Calculated properties

α-Ta
functional: r²SCAN
electron-phonon coupling strength λ: 1.022
conduction-electron mean free path at 300 K: 3.338 nm
measured: electron–phonon coupling constant 0.67 (by McMillan's formula, inverted McMillan formula from Tc and the Debye temperature)

C15 Zn₂Zr (Fd3̄m, cubic), uniaxial strain ∥ [001]: -1%
functional: GGA-PBEsol
remark: doubtful: the k-mesh, or the interpolation on it, may be too coarse
electron-phonon coupling strength λ: 0.735

rock-salt ZrN (Fm3̄m, cubic), uniaxial [110] strain of +1.5%, laterally clamped
functional: GGA-PBEsol
electron-phonon coupling strength λ: 0.717
conduction-electron mean free path at 300 K: 5.716 nm
measured: unstrained ZrN (Fm-3m): electron–phonon coupling constant 0.67

RuO2 (P42/mnm), +1% uniaxial strain along [110]
functional: GGA-PBEsol
electron-phonon coupling strength λ: 1.228
conduction-electron mean free path at 300 K: 4.205 nm

Au₂Ba (P6/mmm, hexagonal), +1% biaxial strain parallel to (101̄0), zero out-of-plane strain
functional: GGA-PBEsol
electron-phonon coupling strength λ: 0.306
conduction-electron mean free path at 300 K: 12.57 nm

bcc Nb
functional: GGA-PBEsol
electron-phonon coupling strength λ: 1.386
conduction-electron mean free path at 300 K: 2.751 nm
measured: electron–phonon coupling constant 1.04 (bcc, tunnelling, proximity electron tunneling spectroscopy)

B2 AlSc (Pm3̄m, cubic)
functional: GGA-PBEsol
electron-phonon coupling strength λ: 0.171
conduction-electron mean free path at 300 K: 12.86 nm

fluorite-type In₂Au, uniaxial strain ∥ [110]: -2%
functional: GGA-PBEsol
electron-phonon coupling strength λ: 0.386
conduction-electron mean free path at 300 K: 15.73 nm

B2 MgY (Pm3̄m, cubic)
functional: GGA-PBEsol
electron-phonon coupling strength λ: 0.515
conduction-electron mean free path at 300 K: 2.673 nm

body-centered cubic Na
functional: r²SCAN
electron-phonon coupling strength λ: 0.163
conduction-electron mean free path at 300 K: 47.55 nm
measured: electron–phonon coupling constant 0.16 (recommended thermodynamic lambda)

body-centered cubic V, uniaxial strain ∥ [001]: +0.5%
functional: GGA-PBEsol
remark: doubtful
electron-phonon coupling strength λ: 1.552
measured: unstrained V (Im-3m): electron–phonon coupling constant 0.59 (empirical value)

Os (P63/mmc), +1.5% shear strain between [0001] and [1-100]
functional: GGA-PBEsol
electron-phonon coupling strength λ: 0.413
conduction-electron mean free path at 300 K: 8.617 nm
measured: unstrained Os (P63/mmc): electron–phonon coupling constant 0.39 (by McMillan's formula)

Sr (Im3̄m, cubic)
functional: GGA-PBEsol
electron-phonon coupling strength λ: 0.181
conduction-electron mean free path at 300 K: 27.26 nm

B2 CuPd, (110)-plane biaxial strain: +3%
functional: GGA-PBEsol
electron-phonon coupling strength λ: 0.139
conduction-electron mean free path at 300 K: 23.84 nm

MoPt (Pmma), +0.75% biaxial strain in the (010) plane
functional: GGA-PBEsol
electron-phonon coupling strength λ: 0.518
conduction-electron mean free path at 300 K: 5.467 nm

Cu (Fm3̄m, cubic)
functional: GGA-PBEsol
electron-phonon coupling strength λ: 0.118
conduction-electron mean free path at 300 K: 40.48 nm
measured: electron–phonon coupling constant 0.13 (average over Fermi surface)

α-Al, pressurized to 9 GPa
functional: GGA-PBEsol
electron-phonon coupling strength λ: 0.310
conduction-electron mean free path at 300 K: 32.14 nm
measured: Al (Fm-3m) at ambient pressure: electron–phonon coupling constant 0.38 (by McMillan's formula, inverted McMillan formula from Tc and the Debye temperature)

YB₆ (Pm3̄m, cubic), pressurized to 7.5 GPa
functional: r²SCAN
electron-phonon coupling strength λ: 0.851
conduction-electron mean free path at 300 K: 4.932 nm
measured: YB6 (hexaboride, Pm-3m) at ambient pressure: electron–phonon coupling constant 0.9 (single crystal, tunnelling, tunneling spectroscopy)

D022 Al₃Nb (I4/mmm, tetragonal), uniaxial strain ∥ [110]: +1%
functional: GGA-PBEsol
remark: doubtful
electron-phonon coupling strength λ: 0.067
conduction-electron mean free path at 300 K: 42.65 nm

rock-salt YSe
functional: GGA-PBEsol
remark: doubtful
electron-phonon coupling strength λ: 0.778

CsCl-type AgLi (Pm3̄m, cubic)
functional: r²SCAN
electron-phonon coupling strength λ: 0.410
conduction-electron mean free path at 300 K: 14.47 nm

Zr4CN3 (Pm-3m)
functional: r²SCAN
electron-phonon coupling strength λ: 0.643
conduction-electron mean free path at 300 K: 5.981 nm

MoCo2Al (P4/mmm), on the lattice of NbCo2Al
functional: GGA-PBEsol
remark: doubtful
electron-phonon coupling strength λ: 0.234

Mo (Im-3m), +0.75% shear strain between [110] and [001]
functional: GGA-PBEsol
electron-phonon coupling strength λ: 0.430
conduction-electron mean free path at 300 K: 12.67 nm
measured: unstrained Mo (bcc, Im-3m): electron–phonon coupling constant 0.41 (by McMillan's formula, from McMillan equation with mu* = 0.13)

fcc Ir (Fm3̄m, cubic), pressurized to 7.5 GPa
functional: r²SCAN
electron-phonon coupling strength λ: 0.404
conduction-electron mean free path at 300 K: 9.334 nm
measured: Ir (Fm-3m) at ambient pressure: electron–phonon coupling constant 0.34 (by McMillan's formula)

fluorite-type In₂Pt
functional: r²SCAN
electron-phonon coupling strength λ: 0.331
conduction-electron mean free path at 300 K: 17.61 nm

C15 Rh₂Y
functional: r²SCAN
electron-phonon coupling strength λ: 0.287
conduction-electron mean free path at 300 K: 6.705 nm

rock-salt ScP (Fm-3m)
functional: GGA-PBEsol
remark: doubtful
electron-phonon coupling strength λ: 0.118

CuAl (Pmmn, orthorhombic), at the lattice parameters of PtCu
functional: GGA-PBEsol
electron-phonon coupling strength λ: 0.243
conduction-electron mean free path at 300 K: 19.73 nm

β-WB
functional: r²SCAN
electron-phonon coupling strength λ: 0.674
conduction-electron mean free path at 300 K: 6.197 nm

B2 AgMg
functional: r²SCAN
electron-phonon coupling strength λ: 0.236
conduction-electron mean free path at 300 K: 25.84 nm

C15 LaRh₂ (Fd3̄m, cubic)
functional: GGA-PBEsol
electron-phonon coupling strength λ: 0.305
conduction-electron mean free path at 300 K: 6.748 nm